With PET-MAD-S 1.6 (machine-learned potential), we obtain for stishovite (SiO2) (P42/mnm) (uniaxially strained by +1% along [110]) a lattice thermal conductivity at 300 K, averaged over x, y and z of 67.03 W/m-K, a κph(300 K) perpendicular to the c axis of 51.87 W/m-K, a lattice thermal conductivity in the c direction at 300 K of 97.33 W/m-K and a Tr(κL)/3 at 300 K with zero isotopic mass variance of 68.25 W/m-K. In experiments on unstrained SiO2 (P42/mnm), the thermal conductivity is 80 W/(m K) (single crystal, 295 K, time-domain thermoreflectance).
With PET-MAD-S 1.6 (machine-learned potential), we obtain for Ga2BP3 (P3m1) (remark: doubtful) a lattice thermal conductivity at 300 K, averaged over x, y and z of 36.37 W/m-K, a κph(300 K) perpendicular to the c axis of 36.78 W/m-K, a lattice thermal conductivity in the c direction at 300 K of 35.56 W/m-K and a Tr(κL)/3 at 300 K with zero isotopic mass variance of 38.61 W/m-K.
With PET-OMAD-S (machine-learned potential), we obtain for cassiterite (SnO2) (initial structure: rutile) a lattice thermal conductivity at 300 K, averaged over x, y and z of 37.23 W/m-K, a κph(300 K) perpendicular to the c axis of 30.93 W/m-K, a lattice thermal conductivity in the c direction at 300 K of 49.83 W/m-K and a Tr(κL)/3 at 300 K with zero isotopic mass variance of 39.27 W/m-K. Measurements on it find a thermal conductivity of 30.4 W/(m K) (328 K), a thermal conductivity of 55 W/(m K) (rutile, in the basal plane) and a thermal conductivity of 51.4 W/(m K) (tetragonal, single crystal, along c, 298 K, laser flash).
With PET-MAD-S 1.6 (machine-learned potential), we obtain for löllingite (FeAs2) (uniaxially strained by -3% along [100]) a lattice thermal conductivity at 300 K, averaged over x, y and z of 42.11 W/m-K and a Tr(κL)/3 at 300 K with zero isotopic mass variance of 42.48 W/m-K.
Calculations on calcite (CaCO3) (uniaxially strained by -1.5% along [0001]) with PET-OMAD-S (machine-learned potential) yield a lattice thermal conductivity at 300 K, averaged over x, y and z of 3.103 W/m-K, a κph(300 K) perpendicular to the c axis of 3.007 W/m-K, a lattice thermal conductivity in the c direction at 300 K of 3.295 W/m-K and a Tr(κL)/3 at 300 K with zero isotopic mass variance of 3.116 W/m-K. As measured, unstrained CaCO3 (calcite, R-3c) has a thermal conductivity of 4.5 W/(m K) (ceramic, 298 K), a thermal conductivity of 4.6 W/(m K) (single crystal, in the basal plane, 273 K) and a thermal conductivity of 3.4 W/(m K) (single crystal, along c, 323 K).
Calculations on InAl2N3 (I-4m2) (-1.5% biaxial strain in the (001) plane) with PET-OMat-S (machine-learned potential) yield a lattice thermal conductivity at 300 K, averaged over x, y and z of 88.32 W/m-K, a κph(300 K) perpendicular to the c axis of 108.5 W/m-K and a Tr(κL)/3 at 300 K with zero isotopic mass variance of 88.88 W/m-K.
Calculations on ordered Sc0.5Al0.5N (P-4m2) (biaxially strained by +1.5% in the (100) plane) with PET-OMat-S (machine-learned potential) yield a lattice thermal conductivity at 300 K, averaged over x, y and z of 80.92 W/m-K, a κph(300 K) perpendicular to the c axis of 90.49 W/m-K, a lattice thermal conductivity in the c direction at 300 K of 61.79 W/m-K and a Tr(κL)/3 at 300 K with zero isotopic mass variance of 80.98 W/m-K.
With PBEsol, we obtain for C (Fd-3m) (at 20 GPa) a lattice thermal conductivity at 300 K, averaged over x, y and z of 2834 W/m-K and a Tr(κL)/3 at 300 K with zero isotopic mass variance of 3808 W/m-K. Experimentally, C (diamond, Fd-3m) at ambient pressure has a thermal conductivity of 21 W/(cm K), or 2100 W/(m K).